Benchmark for laitakarite (Bi4Se2S)

Lattice constant a. Calculations give 4.226 Å with r2SCAN+D3(BJ). Experiment gives 4.225 Å (laitakarite) and 4.224 Å (least-squares re-refinement of the X-ray powder data of Vorma).

Density. Calculations give 8.19 g/cm³ with vdW-DF3-opt2, 8.05 g/cm³ with r2SCAN+D4, 8.13 g/cm³ with r2SCAN+D3(BJ), 8.13 g/cm³ with r2SCAN+rVV10 and 8.19 g/cm³ with optB86b-vdW. Experiment gives 8.12 g/cm³ (laitakarite), 7.93 g/cm³ (laitakarite) and 8.28 g/cm³ (laitakarite).

Lattice constant c. Calculations give 40.65 Å with r2SCAN+D3(BJ). Measurements give 39.94 Å (least-squares re-refinement of the X-ray powder data of Vorma) and 39.93 Å (laitakarite).